According to AM05, Ag2Cu3 (space group R-3m) (remark: doubtful: it includes the strain energy of another functional's geometry) has a ΔE_f of 0.11 eV/atom.

According to EAM (force field), hcp Au (space group P63/mmc) (+1% biaxial strain in the (11-20) plane) has an energy relative to the unstrained structure of 1.853 meV atom⁻¹ and an average in-plane stress (tensile positive) of 1.819 GPa.

At the HSE06 level, GeScSb3S7 (space group P3m1) (-1% uniaxial strain along [0001]) shows a theoretical minimum direct band gap of 0.985 eV.

At the PBEsol level, Zr2InB (space group P63/mmc) (+3% shear strain between [11-20] and [1-100]) shows a DOS within ~0.2 eV of E_F of 0.726 states/eV per atom, an energy relative to the unstrained structure of 3.377 meV atom⁻¹ and a stress in shear of 1.826 GPa.

At the PET-OMAD-S+D3(BJ) (machine-learned potential) level, MgCdZnSe3 (space group P3m1) shows a G_H of 15.41 GPa, a Hill Young's modulus E_H of 42.33 GPa, a single-crystal elastic constant C11 of 80.94 GPa, a single-crystal elastic constant C12 of 44.30 GPa, a single-crystal elastic constant C13 of 40.23 GPa and a single-crystal elastic constant C33 of 92.93 GPa.

At the PW91 level, ordered MnS0.5Te0.5 (space group R3m) (+2.25% shear strain between [0001] and [11-20]) shows a DOS within ~0.2 eV of E_F of 0.544 states/eV per atom, an average Fermi velocity of 1.791 10⁵ m/s, a spin polarization around the Fermi energy of -48.31 % and a maximum atom-resolved spin moment of 4.242 μ_B.

Experimentally, Pd (Fm-3m) has a density of 12.023 g/cm³ (face-centered cubic, 293 K) and a = 3.89 Å (native mineral). At the PBE level, Pd (space group Fm-3m) shows a density of 11.57 g/cm³, an average nearest-neighbour interatomic distance of 2.785 Å, a cell parameter a of 3.939 Å and a min. NN distance for Pd of 2.785 Å.

When Ga1.5Al0.5O3 (alloy, monoclinic beta, C2/m) is measured, the band gap is 5.15 eV (film, XPS energy loss onset). At the PBE0@PBE level, ordered Ga1.5Al0.5O3 (space group Cm) shows a theoretical electronic band gap of 4.89 eV.

According to MEAM (force field), CuCo3 (space group P-6m2) (+2.25% shear strain between [1-100] and [0001]) has an energy relative to the unstrained structure of 1.194 meV atom⁻¹ and a stress in shear of 1.503 GPa.

According to PBEsol, Mg4Zn3O7 (space group C2/m) (C2/m order with 52% unlike pairs) has a V/N of 9.5 Å3/atom.

According to PBE, ordered Cd0.25Mg0.25Zn0.5Te (space group Pmm2) (+4.5% uniaxial strain along [010]) has a cell parameter a of 4.492 Å, a cell parameter along the b axis of 9.379 Å, a c-axis length of 6.250 Å, a density of 4.905 g/cm³, an average nearest-neighbour interatomic distance of 2.741 Å and a distance from cadmium to the closest atom in its first coordination shell of 2.847 Å.

At the HSE06@PBE level, Mg3ZnO4 (space group P-3m1) (P-3m1 order with 50% unlike pairs) shows a theoretical electronic band gap of 4.01 eV.

At the PBEsol level, HfZr2NbO8 (space group R-3m) (at 7.5 GPa) shows a cell parameter a of 3.524 Å, a c-axis length of 34.48 Å, a density of 7.815 g/cm³, an average nearest-neighbour interatomic distance of 2.143 Å, a distance from hafnium to the closest atom in its first coordination shell of 2.154 Å and a first-shell Hf bond distance (max.) of 2.156 Å.

At the PBEsol level, HfNF (space group F-43m) (-3.6% uniaxial strain along [111], other dimensions held) (remark: without LO-TO splitting) shows a highest phonon wavenumber at q = 0 (without LO–TO splitting) of 581 cm⁻¹.

At the PBE level, ordered MgGe0.5Si0.5O3 (space group Cc) (+3.6% uniaxial strain along [010], other dimensions held) (remark: doubtful) shows a reciprocal of the direction-averaged inverse hole effective mass of 4.385 m0.

At the HSE06@PBE level, Sr2HfSnO6 (space group I4/m) (+3% biaxial strain in the (001) plane, other dimensions held) shows a theoretical minimum direct band gap of 5.331 eV.

According to PET-OMat-S (machine-learned potential), Nb4ZrN5 (space group R-3m) (remark: without LO-TO splitting) has a highest phonon wavenumber at q = 0 (without LO–TO splitting) of 509 cm⁻¹.

At the PET-OMat-S (machine-learned potential) level, ThCu2Sn2 (space group P4/nmm) (+1% biaxial strain in the (001) plane) shows a V/N of 21.2 Å3/atom.

According to PET-OMat-S (machine-learned potential), HgZn2STe2 (space group P3m1) has a G_H of 16.69 GPa, a Hill Young's modulus E_H of 44.28 GPa, a single-crystal elastic constant C11 of 64.16 GPa, a single-crystal elastic constant C12 of 28.94 GPa, a single-crystal elastic constant C13 of 28.00 GPa and a single-crystal elastic constant C33 of 87.73 GPa.

Experiment gives Si0.5Ge0.5 (alloy, amorphous) an optical gap of 1.43 eV (film, hydrogenated a-Si,Ge:H, about 50 at.% Ge, magnetron sputtered, Tauc plot). At the GFN1-xTB (tight binding) level, ordered Si0.5Ge0.5 (space group Cm) (+3% uniaxial strain along [100]) shows a theoretical electronic band gap of 0.18 eV.

At the r²SCAN level, ZrSi3C4 (space group P3m1) shows a theoretical minimum direct band gap of 1.450 eV.

According to PBE, ordered Cd0.5Zn0.5Te (space group P3m1) has a conduction-band effective mass of 0.06 m0.

At the PBE+D4 level, AgPO2H2 (space group C2/m) shows a conduction-band effective mass of 0.73 m0.

At the PBEsol level, CrN (space group I4/mmm) (-3% biaxial strain in the (001) plane) shows a strain perpendicular to the (001) plane of 1.039 %.

According to WC, MgAuF3 (space group Pm-3m) has a frequency of the lowest Γ-point optical mode (negative values denote imaginary frequencies) of 89.72 cm⁻¹.

According to PBE, ordered Sn0.5Ge0.5Si2N4 (space group Pm) (+1.5% biaxial strain in the (001) plane) has a conduction-band effective mass of 0.40 m0.

According to r²SCAN, Ba3ZrHf2O9 (space group P4/mmm) has a theoretical electronic band gap of 3.88 eV.

At the HSE06 level, MnCl2 (space group C2/m) (-3% biaxial strain in the (001) plane) shows a maximum atom-resolved spin moment of 4.452 μ_B.

At the PBEsol level, ordered AlP0.5As0.5 (space group Ima2) shows an energy relative to the P-4m2 ordering of 0.727 meV atom⁻¹ and a reciprocal of the direction-averaged inverse hole effective mass of 0.289 m0.

At the PET-OMAD-S (machine-learned potential) level, CuPt-ordered InP0.5As0.5 shows a frequency of the lowest Γ-point optical mode (negative values denote imaginary frequencies) of 47.37 cm⁻¹.

At the AM05 level, ε-TaN (space group P-62m) (+3% biaxial strain in the (0001) plane, other dimensions held) shows a DOS within ~0.2 eV of E_F of 0.105 states/eV per atom, an energy relative to the unstrained structure of 47.17 meV atom⁻¹ and an average in-plane stress (tensile positive) of 20.93 GPa.

According to PBEsol, BiAlH6 (space group Fm-3m) has a V/N of 14.2 Å3/atom.